First-principles data

HSE06 run on Rb2KAs (P6_3/mmc, No. 194) finished: volume = 41 Å³ per atom
HLE17 run on ScAl2CNO (R-3m), Cl substituting for O, 1 in 8 (remark: doubtful) finished: net spin moment of the cell = 0.174 μB, largest spin moment on one atom = 0.035 μB
PBEsol run on Ru3Co2Ni (P3m1), (11-20) surface, 6.6 Å film finished: net moment = 0.7 μB per atom
r²SCAN+D4 run on InBi2Te4 (R-3m), sheet, 1 layer finished: cleavage energy = 0.3 J/m²
PBEsol run on cobalt monoaluminide (CoAl) (P2_13, No. 198) finished: Poisson's ratio (Hill average) = 0.280, longitudinal speed of sound in a polycrystal = 7.050 km/s, transverse speed of sound in a polycrystal = 3.897 km/s, elastic Debye temperature = 568.8 K [experimental value: CoAl (Pm-3m): Debye temperature = 630 K (calorimetric, adiabatic low-temperature calorimetry)]
SCAN run on Mg2Cd2S3Se (R3m) finished: computed widest gap near the Fermi level = 1.738 eV, computed gap between filled and empty levels = 1.738 eV
revTPSS run on cubic antiperovskite Ni3ZnN, substitutional O impurity at the N site (O_N), 1 out of 8 (remark: doubtful: it includes the strain energy of another functional's geometry) finished: substitution energy = -0.6 eV
r2SCAN run on 4H-zinc(II) sulfide, substitutional Cr impurity at the Zn site (Cr_Zn) (site 1 of 2), 1 out of 16 finished: substitution energy = 1.1 eV
HSE06 run on ordered GaAs0.625Sb0.375 (Pmm2, No. 25), substitutional Ge impurity at the As site (Ge_As) (site 1 of 4), 1 out of 10 finished: computed widest gap near the Fermi level = 0.494 eV, computed gap between filled and empty levels = 0.000 eV
HSE06 run on Ga2S2Te (I4_1md, No. 109), substitutional Br impurity at the S site (Br_S), 1 out of 12 finished: computed widest gap near the Fermi level = 2.372 eV, computed gap between filled and empty levels = 0.000 eV
r2SCAN run on Y2CuAs2, (11-20)-oriented film, ~8 Å thick, indexed on the ordered crystal's axes, outermost Cu replaced by Li finished: density of states within about 0.2 eV of the Fermi level = 0.486 states/eV per atom
HSE06 run on MgLaAgIn (F-43m, No. 216), substitutional Cd impurity at the In site (Cd_In), 1 out of 8 finished: density of states within about 0.4 eV of the Fermi level = 0.332 states/eV per atom
r2SCAN run on Ta2Mo3 (I4/mmm, No. 139) finished: lattice constant a = 3.198 Å, lattice constant c = 16.08 Å
LDA run on Sc2GaSn3(101) surface (I4_1/amd, No. 141), d_slab = 8.2 Å finished: work function = 4.0 eV
r²SCAN+D3(BJ) run on TiGeSe6 (P-1, No. 2), substitutional Y impurity at the Ti site (Y_Ti), 1 out of 4 finished: lattice constant a = 3.653 Å, lattice constant b = 6.964 Å, lattice constant c = 16.23 Å, mean distance from the doped site to its 8 nearest neighbours = 2.851 Å, change in volume per atom = 4.060 %
r2SCAN run on tetragonal AISe, substitutional Mo impurity at the In site (Mo_In), 1 out of 8 finished: substitution energy = 2.3 eV
HSE06 run on SnHg3S4(100) surface (I-42m, No. 121), d_slab = 12.0 Å finished: computed smallest direct gap = 1.303 eV
r2SCAN run on YNbIr2Sb2(010) surface (Pmn2_1, No. 31), d_slab = 9.0 Å finished: ionization potential = 3.4 eV
HSE06 run on SrLaAgSe3 (P2_1/m, No. 11) finished: computed band gap = 1.9 eV
PBEsol run on Y3Sb2Te(10-10) surface (P-3m1, No. 164), d_slab = 11.2 Å finished: surface energy = 1.5 J/m²
PBEsol run on ZnHfO3 (R-3, No. 148) (remark: doubtful) finished: hole mass (harmonic mean over directions) = 1.607 m_e
HISS+SOC run on Y5TiN6 (C2/m, No. 12) finished: computed band gap = 0.0 eV
HSE06 run on CaLaS2(110) surface (P4/mmm, No. 123), d_slab = 17.2 Å (remark: doubtful: it includes the strain energy of another functional's geometry) finished: surface energy = 0.5 J/m²
MS0 run on CsAuSe2S (C2/c), (001) surface, 14.1 Å film finished: electron affinity = 3.0 eV